TiRhCoCu [F$\bar{4}$3m] / GGA-PBEsol / V/N: 12.5 Å³ per atom
B2 TaRu [Pm-3m], at 4.5 GPa / AM05+SOC / V/N: 15.2 Å³ per atom; vs measured: TaRu (Pm-3m) at ambient pressure: volume 16.19 Å³/atom (diffraction)
TaCo$_{5}$Al$_{4}$ [P4/mmm], 6 GPa / GGA-PBEsol / V/N: 11.4 Å³ per atom
RuIn$_{3}$ [P4$_{2}$/mnm] / HSE06 / V/N: 22.3 Å³ per atom
VMo$_{4}$Sn [Cmmm] / GGA-PBEsol / V/N: 15.6 Å³ per atom
Li$_{2}$RaGeSe$_{4}$ [I$\bar{4}$2m], -2.4% axial strain in the [100] direction / r²SCAN / V/N: 26.7 Å³ per atom
Al3Te2Se2 [C2/m], -0.75% biaxial strain in the (100) plane / HSE06 / V/N: 23.1 Å³ per atom
SrWF6 [C2/m] / GGA-PBEsol / V/N: 14.4 Å³ per atom